Relaxed structures from a DFT study of Ag on Nb's site in Nb2O5 (C2/c)

They can include metastable forms and reference structures, such as a clean host or a free molecule. Learned potentials proposed many of the starting structures, and made any amorphous part.

A periodic cell (1 Ag, 19 Nb and 50 O atoms, charge +2), relaxed in HSE06 with forces of up to 0.10 eV/Å left:
70
Lattice="6.3972 -7.3394 0.0298 -7.8231 -2.4465 5.3619 -4.9713 -7.3394 -5.4214" pbc="T T T"
O 1.395 -14.106 -4.607
Nb -0.94 -13.346 -4.115
Nb -3.615 -10.846 -4.027
Ag -3.3 -6.056 -3.933
O -1.707 -14.967 -3.395
O -1.699 -10.082 -3.366
O -4.198 -9.411 -2.879
O 2.153 -11.989 -2.84
O -0.693 -12.482 -2.588
O -7.127 -10.019 -2.576
O -0.731 -7.57 -2.512
O -3.21 -11.809 -2.104
O 3.141 -9.487 -1.996
O -3.185 -7.033 -1.742
Nb -4.062 -13.283 -1.403
Nb -1.366 -10.897 -1.382
Nb -7.784 -8.51 -1.395
O -6.018 -7.804 -1.41
Nb 2.146 -6.089 -1.377
O -5.94 -12.913 -1.255
Nb 2.153 -11.113 -1.296
O 0.407 -10.318 -1.305
Nb -4.236 -8.468 -1.289
O 0.379 -5.425 -1.303
Nb -1.405 -6.096 -1.244
O -8.787 -11.883 -0.76
O -2.396 -9.436 -0.654
O 3.932 -7.005 -0.681
O -2.434 -4.538 -0.655
O -2.578 -14.383 -0.637
O -4.924 -10.081 -0.196
O 1.447 -2.66 -0.159
O 1.473 -7.58 -0.091
O -4.924 -5.189 -0.123
O -1.494 -11.99 0.041
O -7.846 -14.401 0.092
O -7.763 -9.459 0.089
O -1.483 -2.154 0.138
O -1.398 -7.048 0.247
O -10.206 -10.106 0.576
O -3.986 -12.633 0.67
O -3.975 -7.705 0.726
O -3.946 -2.771 0.693
O 2.441 -5.183 0.751
O -6.763 -11.652 1.286
Nb -5 -11.055 1.289
Nb -8.579 -10.957 1.345
Nb -2.142 -8.65 1.339
O -6.749 -6.763 1.321
Nb -8.527 -6.086 1.324
O -0.35 -9.25 1.392
Nb 1.444 -8.581 1.38
Nb -4.951 -6.179 1.395
O -0.366 -4.284 1.373
Nb -2.187 -3.684 1.361
O -3.176 -10.127 1.992
O -3.137 -5.219 2.039
O -9.456 -7.612 2.053
O -5.674 -9.537 2.52
O -5.632 -4.599 2.548
O 0.773 -7.068 2.64
O -2.175 -7.603 2.823
O -8.474 -5.045 2.792
O -4.673 -7.005 3.372
O -4.63 -2.08 3.357
Nb -3.076 -11.071 4.001
Nb -2.755 -6.133 3.995
Nb -5.439 -3.673 4.055
O -1.069 -10.226 4.183
O -1.223 -9.002 4.839

A periodic cell (1 Ag, 19 Nb and 50 O atoms, charge -1, net moment 3 μB), relaxed in HSE06 with forces of up to 0.19 eV/Å left:
70
Lattice="6.3972 -7.3394 0.0298 -7.8231 -2.4465 5.3619 -4.9713 -7.3394 -5.4214" pbc="T T T"
Nb -0.677 -13.527 -4.062
Nb -3.522 -11.037 -4.085
O -5.437 -6.891 -4.086
Ag -3.479 -6.156 -3.886
O -1.755 -15.026 -3.378
O -1.74 -10.125 -3.402
O 2.105 -11.883 -2.804
O -4.225 -9.509 -2.838
O -0.74 -12.471 -2.577
O -7.14 -10.048 -2.602
O -0.767 -7.595 -2.585
O -3.243 -11.863 -2.046
O 3.169 -9.43 -1.998
O -3.236 -7.017 -1.902
Nb -4.207 -13.374 -1.404
Nb -1.403 -10.976 -1.399
Nb -7.825 -8.536 -1.415
O -6.052 -7.888 -1.364
O -6.022 -12.834 -1.346
Nb 2.157 -10.961 -1.314
O 0.362 -10.295 -1.313
Nb -4.243 -8.55 -1.342
Nb -1.436 -6.08 -1.347
Nb 2.153 -6.079 -1.322
O 0.363 -5.447 -1.328
O -8.813 -11.928 -0.755
O -2.534 -14.377 -0.69
O -2.442 -9.454 -0.699
O 3.939 -7 -0.666
O -2.443 -4.547 -0.688
O -4.925 -15.077 -0.369
O -4.939 -10.056 -0.13
O 1.464 -7.612 -0.13
O -4.934 -5.143 -0.134
O 1.438 -2.726 -0.148
O -7.838 -14.432 0.09
O -1.47 -11.974 0.079
O -7.83 -9.511 0.069
O -1.442 -7.066 0.133
O -1.46 -2.184 0.103
O -10.265 -10.247 0.54
O -3.975 -12.586 0.667
O -3.954 -7.67 0.698
O 2.413 -5.209 0.673
O -3.942 -2.768 0.69
O -6.762 -11.665 1.293
Nb -4.99 -11.06 1.348
Nb -8.606 -11.017 1.282
Nb -2.165 -8.608 1.328
O -6.756 -6.766 1.3
Nb -8.568 -6.131 1.298
Nb -2.155 -3.709 1.333
O -0.355 -9.22 1.356
Nb 1.44 -8.578 1.37
Nb -4.971 -6.134 1.351
O -0.363 -4.325 1.358
O -3.162 -10.115 1.999
O -9.456 -7.638 2.027
O -3.13 -5.228 1.994
O 0.753 -7.019 2.526
O -5.659 -9.527 2.56
O -5.618 -4.648 2.576
O -2.167 -7.612 2.804
O -8.561 -5.123 2.767
O -4.67 -2.105 3.344
O -4.652 -7.014 3.366
Nb -2.875 -10.967 4.027
O -1.076 -10.338 4.011
Nb -2.871 -6.103 4.033
Nb -5.684 -3.595 4.053

A periodic cell (1 Ag, 19 Nb and 50 O atoms, charge +1, net moment 1 μB), relaxed in HSE06 with forces of up to 0.32 eV/Å left:
70
Lattice="6.3972 -7.3394 0.0298 -7.8231 -2.4465 5.3619 -4.9713 -7.3394 -5.4214" pbc="T T T"
O 0.91 -14.085 -4.569
Nb -1.076 -13.336 -4.119
Nb -3.615 -10.848 -4.042
Ag -3.375 -6.364 -3.663
O -1.73 -14.981 -3.397
O -1.71 -10.108 -3.386
O -4.212 -9.392 -2.87
O 2.197 -12.087 -2.751
O -0.73 -12.494 -2.601
O -7.124 -10.001 -2.598
O -0.684 -7.596 -2.553
O -3.239 -11.813 -2.099
O 3.179 -9.475 -2.065
O -3.092 -7.056 -1.809
Nb -4.098 -13.285 -1.41
Nb -1.346 -10.896 -1.377
O 0.441 -10.322 -1.36
Nb -7.816 -8.537 -1.4
O -6.006 -7.845 -1.392
Nb 2.207 -6.116 -1.44
Nb 2.226 -11.023 -1.327
Nb -1.316 -6.057 -1.272
O 0.447 -5.424 -1.255
O -5.962 -12.951 -1.244
Nb -4.26 -8.55 -1.238
O -8.795 -11.864 -0.767
O -2.582 -14.397 -0.651
O -2.393 -9.447 -0.681
O 3.887 -6.99 -0.745
O -2.382 -4.537 -0.653
O -4.896 -10.103 -0.189
O 1.448 -2.687 -0.178
O 1.469 -7.601 -0.125
O -4.886 -5.144 -0.13
O -1.447 -11.982 0.018
O -8.003 -14.343 0.093
O -7.787 -9.483 0.082
O -1.45 -2.133 0.09
O -6.062 -15.788 0.233
O -1.381 -7.056 0.213
O -3.983 -12.671 0.647
O -10.247 -10.217 0.603
O -3.923 -7.683 0.671
O 2.323 -5.185 0.728
O -3.926 -2.766 0.663
O -6.728 -11.695 1.262
Nb -4.967 -11.11 1.333
Nb -8.562 -11.006 1.317
O -0.337 -9.255 1.348
O -6.7 -6.77 1.274
Nb -8.531 -6.159 1.317
Nb -2.184 -3.665 1.329
Nb -2.138 -8.594 1.356
Nb 1.424 -8.58 1.351
Nb -4.95 -6.13 1.358
O -0.368 -4.272 1.384
O -3.185 -10.102 1.968
O -3.099 -5.205 2.025
O -9.262 -7.585 2.151
O -5.704 -9.534 2.446
O -5.603 -4.61 2.535
O 0.768 -7.079 2.627
O -8.522 -5.049 2.731
O -2.158 -7.625 2.85
O -4.644 -7.003 3.325
O -4.637 -2.079 3.36
Nb -2.848 -10.982 3.967
O -1.044 -10.344 3.98
Nb -2.84 -6.053 4.02
Nb -5.63 -3.6 4.014

The host's own cell (Nb2O5), relaxed in DD-RSH-CAM with the lattice held:
{"group": "C2/c", "cell": {"a": 12.795, "b": 4.893, "c": 5.577, "beta": 104.55}, "sites": [["Nb", "8f", 0.1414, 0.2444, 0.2536], ["O", "4e", 0, 0.1224, 0.25], ["O", "8f", 0.1134, 0.4483, 0.9829], ["O", "8f", 0.205, 0.0658, 0.6262]]}

A periodic cell (1 Ag, 19 Nb and 50 O atoms, charge +6, net moment 4 μB), relaxed in DD-RSH-CAM with forces of up to 0.39 eV/Å left:
70
Lattice="6.3972 -7.3394 0.0298 -7.8231 -2.4465 5.3619 -4.9713 -7.3394 -5.4214" pbc="T T T"
Nb -3.376 -10.884 -4.164
O 0.839 -14.238 -4.076
Nb -0.997 -13.638 -4.025
O -1.651 -10.098 -3.452
O -1.848 -15.062 -3.228
O -4.111 -9.418 -2.925
O -0.753 -12.548 -2.653
O -7.108 -9.983 -2.629
O -0.931 -7.537 -2.522
O -3.153 -11.843 -2.159
O 3.165 -9.515 -2.085
O -3.532 -6.736 -1.688
O -4.524 -5.773 -1.605
Nb -4.061 -13.225 -1.406
O -5.933 -12.851 -1.358
Nb -1.33 -10.989 -1.384
O 0.513 -10.505 -1.435
Nb -7.839 -8.591 -1.399
Nb -4.297 -8.731 -1.305
O -6.09 -7.993 -1.291
Nb 2.231 -6.142 -1.309
Nb -1.327 -5.969 -1.34
O 0.438 -5.453 -1.268
O -8.781 -12.074 -0.988
Nb 2.313 -10.763 -0.998
O -2.443 -9.472 -0.752
O -2.659 -14.424 -0.671
O 4.049 -6.897 -0.683
O -2.36 -4.428 -0.655
O -4.766 -5.331 -0.288
O 1.502 -2.67 -0.271
O -4.951 -10.179 -0.225
O -1.47 -12.022 0.004
O 1.567 -7.533 -0.014
O -1.42 -2.031 0.043
O -8.022 -9.581 0.098
O -1.511 -7.044 0.114
O -10.165 -10.408 0.349
O -7.457 -14.174 0.391
O -4.016 -12.648 0.61
O 2.599 -5.107 0.583
O -3.969 -2.715 0.632
O -4.023 -7.797 0.653
O -6.438 -14.056 0.972
Ag -11.258 -8.664 1.091
O -0.406 -9.268 1.225
Nb -2.17 -8.533 1.212
O -6.889 -6.959 1.212
Nb -1.864 -3.459 1.215
Nb -8.707 -6.168 1.314
O -0.19 -4.219 1.348
O -6.715 -11.606 1.37
Nb -8.486 -10.979 1.39
Nb -4.942 -11.026 1.384
Nb -5.188 -6.46 1.39
Nb 1.245 -8.471 1.489
O -2.849 -5.131 1.874
O -3.184 -10.114 1.987
O -9.538 -7.546 2.175
O -5.534 -4.729 2.219
O -5.647 -9.547 2.561
O 0.658 -7.075 2.629
O -8.535 -5.062 2.703
O -2.184 -7.668 2.792
O -4.668 -7.018 3.173
O -4.69 -2.197 3.255
Nb -2.694 -5.878 3.488
Nb -5.54 -3.799 3.783
Nb -2.687 -10.85 3.861
O -0.942 -10.352 3.924

A periodic cell (1 Ag, 19 Nb and 50 O atoms, charge +5, net moment 1 μB), relaxed in DD-RSH-CAM with forces of up to 0.39 eV/Å left:
70
Lattice="6.3972 -7.3394 0.0298 -7.8231 -2.4465 5.3619 -4.9713 -7.3394 -5.4214" pbc="T T T"
O 0.933 -14.186 -4.181
Nb -3.322 -10.938 -4.203
Ag -3.501 -6.31 -4.091
Nb -0.769 -13.693 -4.043
O -1.663 -10.12 -3.461
O -1.769 -15.069 -3.302
O -4.111 -9.434 -2.93
O -0.76 -12.516 -2.639
O -7.06 -10.002 -2.636
O -1.051 -7.519 -2.602
O -3.192 -11.832 -2.149
O 3.134 -9.499 -2.104
O -3.567 -6.717 -1.671
O -4.566 -5.761 -1.555
Nb -4.062 -13.216 -1.399
O -5.961 -12.882 -1.362
Nb -1.307 -11.04 -1.437
O 0.529 -10.505 -1.404
Nb -7.784 -8.568 -1.429
Nb -1.358 -6.003 -1.353
Nb -4.277 -8.781 -1.302
O -6.046 -7.957 -1.338
Nb 2.21 -6.149 -1.262
O 0.415 -5.469 -1.313
Nb 2.32 -10.752 -0.978
O -8.759 -12.029 -0.887
O -2.656 -14.411 -0.698
O -2.434 -9.469 -0.749
O 4.026 -6.94 -0.714
O -2.37 -4.445 -0.688
O 1.491 -2.786 -0.329
O -4.961 -10.187 -0.226
O -4.758 -5.309 -0.235
O 1.541 -7.553 -0.053
O -1.508 -12.033 -0.006
O -1.432 -2.083 0.011
O -7.852 -9.526 0.065
O -1.504 -7.043 0.083
O -10.249 -10.34 0.358
O -7.342 -14.087 0.516
O -4.047 -12.647 0.597
O 2.66 -5.143 0.568
O -3.961 -2.715 0.645
O -4.019 -7.773 0.687
O -6.313 -14.022 1.078
Nb -8.663 -10.908 1.249
Nb -2.198 -8.576 1.238
O -6.902 -6.92 1.227
Nb -1.831 -3.491 1.22
O -6.796 -11.562 1.324
O -0.391 -9.222 1.252
Nb -8.741 -6.163 1.277
O -0.174 -4.251 1.342
Nb -5.075 -11.021 1.406
Nb -5.193 -6.438 1.443
Nb 1.274 -8.453 1.504
O -2.86 -5.133 1.899
O -3.144 -10.115 1.991
O -9.677 -7.605 2.04
O -5.498 -4.735 2.322
O -5.632 -9.522 2.553
O 0.682 -7.058 2.613
O -8.59 -5.118 2.702
O -2.188 -7.647 2.794
O -4.654 -7.015 3.214
O -4.659 -2.177 3.243
Nb -2.724 -5.874 3.514
Nb -2.707 -10.852 3.864
O -0.955 -10.363 3.907
Nb -5.547 -3.732 3.883

A periodic cell (1 Ag, 19 Nb and 50 O atoms, charge +4, net moment 2 μB), relaxed in DD-RSH-CAM with forces of up to 0.19 eV/Å left:
70
Lattice="6.3972 -7.3394 0.0298 -7.8231 -2.4465 5.3619 -4.9713 -7.3394 -5.4214" pbc="T T T"
Nb -3.343 -10.94 -4.194
Ag -3.584 -6.251 -4.208
Nb -0.724 -13.647 -4.055
O -5.507 -6.989 -4.112
O -1.688 -10.108 -3.447
O -1.798 -15.003 -3.29
O -4.129 -9.453 -2.896
O -0.706 -12.45 -2.657
O -7.081 -9.975 -2.648
O -1.017 -7.517 -2.607
O -3.186 -11.852 -2.138
O 3.145 -9.496 -2.089
O -3.564 -6.717 -1.655
O -4.542 -5.754 -1.572
Nb -4.09 -13.188 -1.358
O -5.967 -12.729 -1.427
Nb -1.291 -11.022 -1.446
O 0.531 -10.453 -1.385
Nb -7.8 -8.534 -1.419
Nb -1.368 -6.015 -1.364
Nb -4.278 -8.757 -1.289
O -6.053 -7.948 -1.323
Nb 2.195 -6.14 -1.256
O 0.404 -5.461 -1.309
Nb 2.318 -10.748 -0.964
O -8.758 -12.029 -0.842
O -2.643 -14.39 -0.671
O -2.44 -9.451 -0.741
O 4.004 -6.954 -0.695
O -2.392 -4.463 -0.672
O -4.784 -5.304 -0.258
O 1.468 -2.772 -0.312
O -4.968 -10.154 -0.188
O -1.48 -12.01 -0.014
O 1.509 -7.541 -0.031
O -1.453 -2.125 0.011
O -7.29 -14.436 0.144
O -7.841 -9.525 0.057
O -1.499 -7.048 0.076
O -10.227 -10.357 0.386
O -6.079 -14.371 0.462
O -4.016 -12.606 0.61
O 2.615 -5.124 0.572
O -4.015 -7.746 0.708
O -3.974 -2.711 0.661
Nb -8.651 -10.927 1.243
O -6.853 -6.873 1.25
O -6.787 -11.634 1.309
O -0.382 -9.213 1.29
Nb -2.19 -8.588 1.258
Nb -8.707 -6.154 1.297
Nb -1.88 -3.541 1.257
Nb -5.084 -11.037 1.413
O -0.199 -4.252 1.356
Nb 1.286 -8.418 1.538
Nb -5.139 -6.391 1.472
O -2.93 -5.15 1.933
O -3.158 -10.1 2.005
O -9.635 -7.552 2.061
O -5.505 -4.703 2.376
O -5.66 -9.543 2.58
O 0.645 -7.068 2.685
O -8.57 -5.077 2.708
O -2.173 -7.623 2.782
O -4.659 -7.02 3.247
O -4.655 -2.157 3.276
Nb -2.722 -5.878 3.602
Nb -2.729 -10.874 3.902
O -0.972 -10.336 3.948
Nb -5.576 -3.697 3.929

A periodic cell (1 Ag, 19 Nb and 50 O atoms, charge +3, net moment 1 μB), relaxed in DD-RSH-CAM with forces of up to 0.56 eV/Å left:
70
Lattice="6.3972 -7.3394 0.0298 -7.8231 -2.4465 5.3619 -4.9713 -7.3394 -5.4214" pbc="T T T"
O 1.187 -13.76 -4.517
Nb -1.087 -13.498 -4.036
Nb -3.594 -10.825 -3.983
Ag -3.221 -6.085 -3.881
O -1.763 -15.051 -3.314
O -1.682 -10.132 -3.345
O -4.19 -9.435 -2.851
O 2.319 -11.988 -2.831
O -0.723 -12.54 -2.614
O -7.137 -10.034 -2.616
O -0.762 -7.635 -2.516
O -3.23 -11.872 -2.124
O 3.192 -9.475 -1.996
O -3.195 -7.075 -1.71
Nb -4.113 -13.314 -1.423
Nb -1.351 -10.903 -1.392
Nb -7.826 -8.593 -1.37
O -6.041 -7.913 -1.386
Nb 2.175 -6.09 -1.363
O -6.023 -12.95 -1.307
Nb 2.247 -11.036 -1.321
O 0.432 -10.404 -1.331
O 0.396 -5.5 -1.316
Nb -4.243 -8.502 -1.237
Nb -1.4 -6.141 -1.245
O -2.627 -14.441 -0.665
O -8.754 -11.964 -0.72
O -2.388 -9.495 -0.672
O -2.393 -4.556 -0.656
O 3.997 -6.979 -0.649
O -4.888 -10.094 -0.113
O -4.886 -5.181 -0.125
O 1.515 -2.649 -0.116
O -6.573 -15.203 0.017
O -1.515 -12.043 0.007
O 1.536 -7.563 -0.035
O -7.657 -14.522 0.088
O -7.79 -9.54 0.099
O -1.406 -2.108 0.101
O -1.393 -7.073 0.248
O -4.023 -12.683 0.63
O -10.234 -10.118 0.575
O -3.921 -2.773 0.639
O -3.956 -7.715 0.733
O 2.489 -5.163 0.712
Nb -8.551 -6.091 1.243
Nb -2.086 -3.523 1.227
O -6.755 -11.652 1.329
Nb -4.987 -11.096 1.349
Nb -8.571 -10.997 1.339
O -0.36 -9.261 1.336
O -6.767 -6.787 1.26
Nb -5.024 -6.163 1.338
O -0.336 -4.266 1.346
Nb -2.17 -8.605 1.364
Nb 1.388 -8.634 1.375
O -3.166 -10.142 2.026
O -9.389 -7.723 2.036
O -3.062 -5.195 1.983
O -5.638 -9.551 2.567
O 0.752 -7.114 2.642
O -5.578 -4.669 2.571
O -8.567 -5.134 2.723
O -2.168 -7.654 2.848
O -4.65 -2.148 3.347
O -4.602 -7.001 3.363
Nb -2.848 -5.876 3.694
Nb -2.872 -10.932 3.943
O -1.064 -10.357 3.969
Nb -5.68 -3.624 4.026

A periodic cell (1 Ag, 19 Nb and 50 O atoms, charge +2, net moment 2 μB), relaxed in DD-RSH-CAM with forces of up to 0.34 eV/Å left:
70
Lattice="6.3972 -7.3394 0.0298 -7.8231 -2.4465 5.3619 -4.9713 -7.3394 -5.4214" pbc="T T T"
O 1.256 -13.956 -4.595
Nb -1.15 -13.318 -4.12
Nb -3.65 -10.788 -3.986
Ag -3.132 -6.093 -3.82
O -1.738 -14.977 -3.375
O -1.711 -10.09 -3.369
O 2.322 -12.012 -2.82
O -4.219 -9.379 -2.843
O -0.741 -12.493 -2.618
O -7.162 -10.011 -2.606
O -0.755 -7.615 -2.542
O -3.247 -11.805 -2.106
O 3.185 -9.488 -2.015
O -3.181 -7.059 -1.723
Nb -4.111 -13.276 -1.424
Nb -1.354 -10.876 -1.419
O 0.444 -10.388 -1.355
Nb -7.822 -8.544 -1.403
O -6.032 -7.878 -1.375
Nb 2.161 -6.126 -1.408
O -5.989 -12.992 -1.251
Nb 2.242 -11.041 -1.319
O 0.392 -5.497 -1.318
Nb -4.249 -8.485 -1.23
Nb -1.383 -6.138 -1.226
O -2.599 -14.399 -0.66
O -8.815 -11.883 -0.735
O -2.38 -9.463 -0.677
O 3.953 -6.997 -0.659
O -2.395 -4.572 -0.652
O -6.141 -15.822 -0.178
O -4.884 -10.094 -0.148
O 1.506 -7.585 -0.087
O -4.855 -5.173 -0.123
O 1.477 -2.628 -0.113
O -1.486 -11.984 0.002
O -7.996 -14.385 0.097
O -7.799 -9.487 0.073
O -1.462 -2.165 0.101
O -1.386 -7.073 0.261
O -3.993 -12.659 0.621
O -10.218 -10.096 0.6
O -3.936 -7.708 0.736
O 2.284 -5.168 0.749
O -3.934 -2.775 0.653
Nb -8.47 -6.062 1.223
O -6.74 -11.644 1.296
Nb -4.946 -11.093 1.318
Nb -8.543 -10.994 1.312
O -6.707 -6.733 1.28
Nb -2.194 -3.673 1.341
O -0.335 -9.23 1.365
Nb -2.149 -8.621 1.388
Nb 1.429 -8.59 1.373
Nb -4.915 -6.136 1.368
O -0.383 -4.244 1.392
O -3.175 -10.14 1.994
O -3.114 -5.225 2.046
O -9.298 -7.666 2.065
O -5.659 -9.56 2.508
O -5.59 -4.63 2.546
O 0.775 -7.076 2.633
O -8.565 -5.129 2.712
O -2.191 -7.648 2.861
O -4.656 -2.095 3.347
O -4.668 -7.024 3.362
Nb -2.899 -11.01 3.998
O -1.067 -10.449 3.959
Nb -2.873 -6.071 4.034
Nb -5.634 -3.626 4.002

A periodic cell (1 Ag, 19 Nb and 50 O atoms, charge +1, net moment 3 μB), relaxed in DD-RSH-CAM with forces of up to 0.22 eV/Å left:
70
Lattice="6.3972 -7.3394 0.0298 -7.8231 -2.4465 5.3619 -4.9713 -7.3394 -5.4214" pbc="T T T"
O 1.082 -14.134 -4.499
Nb -1.152 -13.31 -4.11
Nb -3.663 -10.784 -3.989
Ag -3.124 -6.097 -3.868
O -1.734 -14.969 -3.368
O -1.71 -10.096 -3.377
O -4.216 -9.365 -2.865
O 2.236 -11.968 -2.817
O -0.751 -12.482 -2.608
O -7.14 -10.004 -2.604
O -0.78 -7.591 -2.58
O -3.262 -11.802 -2.107
O 3.193 -9.47 -2.039
O -3.191 -7.035 -1.732
Nb -4.09 -13.28 -1.406
Nb -1.348 -10.877 -1.4
Nb -7.807 -8.543 -1.41
O -6.021 -7.864 -1.376
Nb 2.176 -6.132 -1.415
Nb 2.231 -11.04 -1.344
O 0.432 -10.352 -1.343
Nb -1.38 -6.113 -1.26
O 0.411 -5.505 -1.289
O -5.962 -13.016 -1.22
Nb -4.232 -8.464 -1.233
O -8.771 -11.921 -0.764
O -2.593 -14.402 -0.651
O -2.386 -9.445 -0.68
O 3.937 -6.99 -0.672
O -2.395 -4.555 -0.66
O -4.877 -10.081 -0.149
O 1.513 -7.589 -0.082
O -4.855 -5.154 -0.12
O 1.475 -2.675 -0.142
O -6.235 -15.948 -0.013
O -1.476 -11.986 -0.017
O -7.984 -14.403 0.111
O -7.786 -9.483 0.065
O -1.46 -2.157 0.079
O -1.385 -7.059 0.23
O -10.192 -10.198 0.506
O -3.977 -12.648 0.634
O -3.926 -7.698 0.723
O -3.922 -2.756 0.694
O 2.287 -5.169 0.76
O -6.74 -11.645 1.266
Nb -4.968 -11.091 1.315
Nb -8.577 -11.003 1.287
O -6.692 -6.73 1.277
Nb -8.49 -6.099 1.272
Nb -2.208 -3.668 1.336
O -0.338 -9.225 1.355
Nb -2.153 -8.606 1.369
Nb 1.426 -8.587 1.381
Nb -4.927 -6.117 1.375
O -0.391 -4.24 1.38
O -3.175 -10.108 1.992
O -3.082 -5.223 2.045
O -9.256 -7.577 2.115
O -5.68 -9.559 2.497
O 0.78 -7.079 2.646
O -5.559 -4.645 2.552
O -8.531 -5.066 2.709
O -2.165 -7.647 2.858
O -4.649 -2.098 3.348
O -4.649 -7.038 3.355
Nb -2.89 -11.007 3.974
O -1.047 -10.43 3.957
Nb -2.843 -6.093 4.037
Nb -5.633 -3.619 4.026

A periodic cell (1 Ag, 19 Nb and 50 O atoms), relaxed in DD-RSH-CAM with forces of up to 0.16 eV/Å left:
70
Lattice="6.3972 -7.3394 0.0298 -7.8231 -2.4465 5.3619 -4.9713 -7.3394 -5.4214" pbc="T T T"
Nb -0.632 -13.502 -4.079
O -5.268 -6.795 -4.105
Nb -3.515 -11.068 -4.048
Ag -3.436 -6.078 -3.866
O -1.705 -15 -3.407
O -1.741 -10.109 -3.376
O 2.161 -11.946 -2.835
O -4.224 -9.557 -2.795
O -7.154 -10.041 -2.657
O -0.732 -12.486 -2.625
O -0.776 -7.583 -2.597
O -3.227 -11.945 -2.009
O 3.141 -9.461 -2.006
O -3.258 -6.979 -2.038
O -6.059 -12.815 -1.378
Nb -1.495 -11.012 -1.405
O 0.345 -10.409 -1.365
Nb -4.259 -8.56 -1.351
Nb -7.854 -8.544 -1.41
O -6.045 -7.945 -1.384
Nb -1.421 -6.075 -1.36
Nb -4.284 -13.521 -1.268
Nb 2.137 -10.966 -1.308
Nb 2.185 -6.079 -1.311
O 0.368 -5.479 -1.34
O -2.412 -14.356 -0.676
O -8.852 -11.896 -0.704
O -2.448 -9.467 -0.702
O 3.962 -7.01 -0.662
O -2.447 -4.571 -0.712
O -4.963 -14.988 -0.191
O -4.932 -10.037 -0.116
O 1.475 -7.589 -0.096
O -4.925 -5.145 -0.124
O 1.476 -2.697 -0.067
O -7.868 -14.419 0.054
O -1.47 -11.962 0.111
O -7.864 -9.529 0.057
O -1.48 -7.083 0.083
O -1.477 -2.191 0.079
O -10.357 -10.107 0.626
O -3.964 -2.776 0.617
O -3.968 -12.561 0.67
O -3.954 -7.653 0.655
O 2.452 -5.216 0.685
Nb -8.529 -6.107 1.25
O -6.771 -11.615 1.32
Nb -8.591 -11.017 1.297
Nb -4.974 -11.039 1.349
O -0.351 -9.168 1.343
Nb -2.163 -8.598 1.324
O -6.747 -6.733 1.322
Nb -4.938 -6.132 1.35
O -0.362 -4.307 1.328
Nb -2.154 -3.698 1.308
Nb 1.453 -8.557 1.381
O -3.161 -10.111 1.997
O -9.526 -7.684 1.961
O -3.162 -5.209 2.001
O -5.627 -9.532 2.589
O 0.77 -7.102 2.622
O -5.632 -4.642 2.601
O -8.599 -5.16 2.745
O -2.195 -7.582 2.77
O -4.656 -2.13 3.345
O -4.662 -7.013 3.355
Nb -2.882 -10.988 4.006
O -1.087 -10.391 4
Nb -2.879 -6.069 4.021
Nb -5.687 -3.614 4.054

A periodic cell (1 Ag, 19 Nb and 50 O atoms), relaxed in DD-RSH-CAM with forces of up to 0.18 eV/Å left:
70
Lattice="6.3972 -7.3394 0.0298 -7.8231 -2.4465 5.3619 -4.9713 -7.3394 -5.4214" pbc="T T T"
Nb -0.621 -13.514 -4.067
Nb -3.495 -11.045 -4.073
O -5.304 -6.82 -4.065
Ag -3.456 -6.132 -3.814
O -1.715 -15.01 -3.403
O -1.733 -10.097 -3.384
O 2.155 -11.988 -2.777
O -4.218 -9.523 -2.807
O -0.735 -12.473 -2.622
O -7.168 -10.041 -2.642
O -0.773 -7.58 -2.583
O -3.216 -11.866 -2.06
O 3.145 -9.47 -2.016
O -3.235 -7.026 -1.847
Nb -4.23 -13.391 -1.425
O -6.037 -12.845 -1.373
Nb -1.44 -10.976 -1.397
Nb -7.868 -8.546 -1.429
O -6.071 -7.932 -1.378
Nb 2.155 -10.98 -1.295
O 0.37 -10.376 -1.34
Nb -4.297 -8.604 -1.311
Nb -1.404 -6.077 -1.329
Nb 2.188 -6.089 -1.308
O 0.384 -5.473 -1.328
O -2.539 -14.382 -0.697
O -8.836 -11.909 -0.719
O -2.432 -9.478 -0.685
O 3.969 -7.014 -0.654
O -2.429 -4.567 -0.685
O -4.976 -14.988 -0.38
O -4.937 -10.057 -0.116
O 1.486 -7.608 -0.123
O -4.923 -5.146 -0.106
O 1.473 -2.685 -0.098
O -7.864 -9.515 0.048
O -7.84 -14.436 0.063
O -1.493 -12 0.061
O -1.457 -7.079 0.122
O -1.475 -2.202 0.072
O -10.328 -10.132 0.611
O -3.951 -2.777 0.629
O -3.989 -12.571 0.651
O -3.966 -7.662 0.688
O 2.445 -5.197 0.672
O -6.774 -11.61 1.312
Nb -8.614 -10.988 1.293
Nb -2.161 -8.603 1.336
O -6.772 -6.728 1.307
Nb -8.572 -6.129 1.251
Nb -2.147 -3.706 1.317
Nb -4.986 -11.069 1.362
O -0.344 -9.173 1.357
Nb 1.459 -8.567 1.363
Nb -4.954 -6.138 1.361
O -0.349 -4.289 1.356
O -3.161 -10.118 2.004
O -9.536 -7.695 1.999
O -3.149 -5.214 2.002
O 0.794 -7.006 2.502
O -5.623 -9.53 2.587
O -5.625 -4.638 2.604
O -8.607 -5.158 2.727
O -2.191 -7.594 2.784
O -4.678 -2.105 3.335
O -4.651 -7.008 3.365
Nb -2.882 -10.985 4.004
O -1.091 -10.388 4.001
Nb -2.888 -6.084 4.03
Nb -5.69 -3.606 4.056
